BiReO4 (Cmcm): theory against experiment

Volume: calculated: PBE 13.74 Å³/atom; r2SCAN 13.28 Å³/atom; PET-MAD-S 1.6 (machine-learned potential) 13.23 Å³/atom; r2SCAN+rVV10 13.12 Å³/atom; rSCAN 13.33 Å³/atom; LDA 13.06 Å³/atom; PBEsol 13.31 Å³/atom | measured: 13.20 Å³/atom (diffraction)